DFT-PBEsol gives a (010)-oriented surface of Cd2MnS3 [Imm2] (12.1 Å film) a maximum spin magnetic moment on a single atom of 4.087 μB.

DFT-PBE predicts that Ge18Si23P [Cm] (remark: doubtful) has a maximum spin magnetic moment on a single atom of 0.015 μB.

DFT-PBEsol gives a neutral vacant F site (VF) in cubic BaF2 [Fm-3m] (24-atom cell) a maximum spin magnetic moment on a single atom of 0.026 μB.

PBEsol+U predicts that Mn2V2O7 [C2/m] has a maximum spin magnetic moment on a single atom of 4.286 μB. Experimentally, Mn2V2O7 (alpha, triclinic, P-1) has an ordered moment of 5.19 μB (single crystal, for Mn, 4 K, single-crystal neutron diffraction refinement).

DFT-PBEsol predicts that a neutral Al vacancy in InAlN2 [P3m1] (under +1.6% of biaxial strain in the (0001) plane (on the ordered crystal's own axes), 36-atom cell) (remark: doubtful) has a maximum spin magnetic moment on a single atom of 0.441 μB.

DFT-PBE gives a neutral vacant Al site (VAl) (site 6 of 6) in Al6PAs5 [P3m1] (48-atom cell) a maximum spin magnetic moment on a single atom of 0.182 μB.

PBE+U gives Ba2SbVO6 [Fm-3m] a maximum spin magnetic moment on a single atom of 1.955 μB.

DFT-PBE predicts that substitutional C on the N site (CN) (next to 3 Ga and 3 Sc) in YScGaN3 [P3m1] (1 in 12) has a maximum spin magnetic moment on a single atom of 0.250 μB.